Simulation summary

hybrid DFT (HSE06) run on triclinic Hf5 Se8 Zr1 (space group #1) finished: calculated bandgap = 0.0 eV
TPSS run on cubic Cu1 Pd2 Sn1 (space group #225) finished: calculated bandgap = 0.0 eV
DFT-PBEsol run on tetragonal Cd1 Hg1 S4 Zn2 (space group #121), +2% [001] uniaxial strain finished: calculated bandgap = 0.9 eV
PBEsol+DMFT run on orthorhombic Al1 Mn4 Ni3 (space group #71) finished: calculated bandgap = 0.0 eV
rev-vdW-DF2 run on rhombohedral Br2 H2 Se2 Ti1 Zr1 (space group #160), (0001) in-plane biaxial strain of -2.25% finished: calculated bandgap = 1.2 eV
v2-sregTM run on CaCl2-type SnO2 (space group Pnnm) finished: calculated bandgap = 1.5 eV; vs measured: SnO2 (phase not stated): band gap = 3.6 eV (bulk, approximate)
optB88-vdW run on monoclinic Ba2 Pd2 S3 Se1 (space group #6) finished: calculated bandgap = 0.3 eV
ωB97X run on rhombohedral S7 Se1 Sn3 Zr1 (space group #160) finished: calculated bandgap = 5.8 eV
SCAN0 run on BaSiO3 (space group P212121), +2.4% biaxial strain in the (001) plane finished: calculated bandgap = 7.3 eV
B1WC run on tetragonal Mg1 O6 Sb2 (space group #113) finished: calculated bandgap = 1.6 eV; vs measured: Mg1 O6 Sb2 (P42/mnm): optical gap = 4.3 eV (powder, optical)
r2SCAN+D3(BJ) run on WO2 (space group Fm-3m) finished: calculated bandgap = 0.0 eV
hybrid DFT (HSE06) run on tetragonal Mo1 O4 Pb1 (space group #88), at 16 GPa finished: calculated bandgap = 2.8 eV
HSE06@PBE run on orthorhombic Cd1 F8 Mg3 (space group #65), (100) in-plane biaxial strain of -1.5% finished: calculated bandgap = 7.1 eV
rSCAN run on trigonal At2 C1 Y2 (space group #164), cell parameters taken from In2CAt2 (remark: doubtful: the gap is so narrow that the bands may be crossed or inverted) finished: calculated bandgap = 0.1 eV
hybrid DFT (HSE06) run on rhombohedral Al2 As3 Ga2 Sb1 (space group #160), cell parameters taken from Ga2Al2P3Sb finished: calculated bandgap = 1.2 eV
HSEsol run on rhombohedral B6 La1 Y2 (space group #166), (0001) in-plane biaxial strain of +1% finished: calculated bandgap = 0.0 eV
DFT (LDA) run on tetragonal Cu1 F1 Pb1 Se1 (space group #129) finished: calculated bandgap = 0.8 eV
hybrid DFT (HSE06) run on AgMnSnSe4 (space group Imma) finished: calculated bandgap = 0.0 eV
rev-vdW-DF2 run on orthorhombic H2 O1 Se1 (space group #29) finished: calculated bandgap = 1.9 eV
SCAN run on 1T''-NbTe2, +1.5% [010] uniaxial strain finished: calculated bandgap = 0.0 eV; vs measured: unstrained NbTe2 (C2/m): band gap = 0 eV (a metal, no gap)
hybrid DFT (HSE06) run on Sr2FeO3H (space group Immm) (remark: doubtful) finished: calculated bandgap = 0.8 eV
r2SCAN+D3(BJ) run on trigonal S8 Sn3 Ti1 (space group #156), -2% [1-100] uniaxial strain finished: calculated bandgap = 0.7 eV
hybrid DFT (HSE06) run on tetragonal Ag1 Ca1 O2 (space group #123) finished: calculated bandgap = 0.0 eV
DFT-PBEsol run on Y4Ag2ZnGa (space group R-3m), +1.12% shear strain between [1-100] and [11-20] finished: calculated bandgap = 0.0 eV
hybrid DFT (HSE06) run on monoclinic La2 Li1 O6 Ru1 (space group #12) finished: calculated bandgap = 2.2 eV
hybrid DFT (HSE06) run on monoclinic Al2 F8 Hf1 (space group #12) finished: calculated bandgap = 3.9 eV
hybrid DFT (HSE06) run on tetragonal Al1 N4 Sc1 Y2 (space group #119) finished: calculated bandgap = 1.5 eV
r2SCAN+D3(BJ) run on TiBr2I2 (space group Cmmm), +3.6% shear strain between [001] and [100] finished: calculated bandgap = 0.5 eV
hybrid DFT (HSE06) run on tetragonal Ga4 Mn1 Pt5 (space group #123) finished: calculated bandgap = 0.0 eV
hybrid DFT (HSE06) run on orthorhombic As2 Ba2 Hg1 (space group #36), (001) in-plane biaxial strain of -2.4% finished: calculated bandgap = 0.6 eV
HSEsol run on orthorhombic Al5 Co6 Si1 (space group #65) finished: calculated bandgap = 0.0 eV
hybrid DFT (HSE06) run on In2BiSb (space group P21/m) finished: calculated bandgap = 0.0 eV